When Li3Ta4S8 (space group P-3m1) is calculated with r²SCAN, the theoretical bandgap energy is 0.00 eV. When NaFe2OF5 (space group Imm2) is calculated with PBE+U, the max. atomic moment is 3.71 Bohr magnetons, the net magnetization is 0.00 T and the energy gain of the FM state over the most stable alternative spin configuration is -273 meV per magnetic atom. We ran an independent-particle absorption spectrum (r2SCAN+rVV10, shifted to G0W0's gap) on thoreaulite (SnTa2O6) (gap: G0W0, wavelength: 589, thickness: 500) and found that its theoretical blueshift of the optical absorption onset from the electronic band gap is 0.10 eV, its refractive index n (λ = 589 nm) is 2.31 and its optical anisotropy Δn (589 nm) is 0.158. In the lab, it shows a refractive index of 2.499 (at 589 nm, greatest principal value). When CsGaSe3 (space group P2_1/c) is calculated with r2SCAN+rVV10, the theoretical density is 4.60 g/cm^3 and the energy of cohesion is 3.32 eV atom⁻¹. We ran HSEsol on Cs2BiInBr6 (space group P2_1/c) and found that its atomic volume is 39.6 Å^3/atom. We ran r²SCAN on VSiB (space group Cmcm) and found that its bulk modulus is 239 GPa, its modulus of rigidity is 204 GPa and its modulus of elasticity is 476 GPa. When Gd2B3 (space group Cmcm) is calculated with r²SCAN, the heat of formation is -0.43 eV atom⁻¹. When Na2(NO2)(NO3) (space group P1) is calculated with DD-r2SCANH, the theoretical bandgap energy is 7.80 eV. When ScOs3B4 (space group Cmcm) is calculated with r²SCAN, the atomic volume is 10.7 Å^3/atom. Experimentally, ScOs3B4 (Cmcm) has a volume of 10.68 Å³/atom (diffraction). When TlCu3S2 (space group P-3m1) is calculated with HSEsol, the atomic volume is 22.8 Å^3/atom. When Mn3CoPd2As3 (space group Amm2) is calculated with r²SCAN, the theoretical bandgap energy is 0.00 eV. We ran HSE on RbZn4As3 (space group P4/mmm) and found that its theoretical bandgap energy is 0.69 eV. In experiments on RbZn4As3 (P4/mmm), the band gap is 0.58 eV (polycrystal, Arrhenius fit of intrinsic resistivity above 595 K).